Hf₃Al₂B₄ (hafnium aluminum boride) [No. 155], -0.8% [11̄00] uniaxial strain / r²SCAN / atomic volume 12.4 Å³/atom
Nb₃WS₈ (niobium tungsten sulfide) [No. 160] / r²SCAN+D3(BJ) / atomic volume 19.0 Å³/atom
Ag2ZnGeS2Se2 [Fmm2] / PBEsol / atomic volume 22.5 Å³/atom
ZrTi₂Se₃H₃I₃ [No. 8] / HSE06+D3 / atomic volume 19.1 Å³/atom
zinc telluride [No. 181], -0.8% [11̄00] uniaxial strain / r²SCAN / atomic volume 25.8 Å³/atom; vs observed: unstrained ZnTe (F-43m): volume 28.22 Å³/atom (diffraction)
ordered In₀.₇₅Ga₀.₂₅Te₀.₂₅S₀.₇₅ [No. 6], (001)-plane biaxial strain: +1.5% / r²SCAN / atomic volume 26.8 Å³/atom
SrSnF6 [R-3] / r²SCAN0 / atomic volume 20.1 Å³/atom
Pb₂Sc₂STe₄ [No. 160] / r²SCAN+rVV10 / atomic volume 30.9 Å³/atom